First-principles data

A neutral Se vacancy in tetragonal potassium mercury tin selenide K2HgSnSe4 in I-42m, no. 121 (32-site supercell) was studied in HISS, where its computed widest band gap in the vicinity of the Fermi level equals 2.322 eV and its computed E_gap (HOMO-LUMO) equals 2.322 eV. As measured, undoped K2HgSnSe4 (tetragonal) has a band gap of 2.01 eV.
Ag replacing Cd in orthorhombic barium calcium cadmium antimonide BaCaCdSb2 in Cmc2_1, no. 36 (1/6 substitution) was studied in optB88-vdW, where its computed widest band gap in the vicinity of the Fermi level equals 0.351 eV and its computed E_gap (HOMO-LUMO) equals 0.000 eV.
CaZr2TeO8 in Cmmm was studied in HSE06, where its computed widest band gap in the vicinity of the Fermi level equals 4.040 eV and its computed E_gap (HOMO-LUMO) equals 4.040 eV.
Within optB88-vdW, a neutral Al vacancy in orthorhombic GaAl2As2Sb in Imm2, no. 44 (30-site supercell) is found to have a computed widest band gap in the vicinity of the Fermi level of 1.025 eV and a computed E_gap (HOMO-LUMO) of 0.000 eV.
Neutral antisite Mg on the Zn sublattice (site 5 of 5) in monoclinic MgZn5S2Se4 in Cm, no. 8 (24-site supercell) was studied in HSE06, where its computed widest band gap in the vicinity of the Fermi level equals 2.807 eV and its computed E_gap (HOMO-LUMO) equals 2.807 eV.
AgZn3InS5 in P1 was studied in r²SCAN, where its computed widest band gap in the vicinity of the Fermi level equals 1.740 eV and its computed E_gap (HOMO-LUMO) equals 1.740 eV.
Within HSE06, As replacing Se (site 1 of 7) in monoclinic cadmium zinc selenide Cd5Zn2Se7 in Cm, no. 8 (1/21 substitution) is found to have a computed widest band gap in the vicinity of the Fermi level of 1.115 eV and a computed E_gap (HOMO-LUMO) of 0.000 eV.
Within HSE06, HgZn2Te3 in Pm is found to have a computed widest band gap in the vicinity of the Fermi level of 1.244 eV and a computed E_gap (HOMO-LUMO) of 1.244 eV.
Within B3PW91, Li replacing Si (site 1 of 2) in monoclinic silicon(IV) oxide in C2/m, no. 12 (1/12 substitution) is found to have a computed widest band gap in the vicinity of the Fermi level of 3.847 eV, a computed E_gap (HOMO-LUMO) of 1.438 eV, a total spin moment m_s of the cell of 1 μ_B and a largest atomic spin magnetic moment of 0.381 μ_B. Experiment gives undoped SiO2 (quartz, P3121) a band gap of 9.0 eV (approximate).
fergusonite lanthanum orthoniobate was studied in HSE06 (remark: doubtful: the cell's symmetry or starting geometry may have kept it from a lower structure), where its computed widest band gap in the vicinity of the Fermi level equals 5.843 eV and its computed E_gap (HOMO-LUMO) equals 5.843 eV. As measured, it has a band gap of 4.35 eV (monoclinic fergusonite, powder, UV-vis diffuse reflectance).
A neutral Li vacancy in tetragonal potassium lithium fluoride KLi2F3 in I4/mmm, no. 139 (54-site supercell) was studied in LC-ωPBE, where its computed widest band gap in the vicinity of the Fermi level equals 10.61 eV, its computed E_gap (HOMO-LUMO) equals 4.147 eV, its total spin moment m_s of the cell equals 1 μ_B and its largest atomic spin magnetic moment equals 0.223 μ_B.
Al substituting for Mg in MgZn2O3 in C2221 (1 in 8) was studied in HSE06, where its computed widest band gap in the vicinity of the Fermi level equals 3.033 eV and its computed E_gap (HOMO-LUMO) equals 0.000 eV. Experimentally, MgZn2O3 (alloy, P63mc) has a band gap of 3.99 eV (film, optical transmission).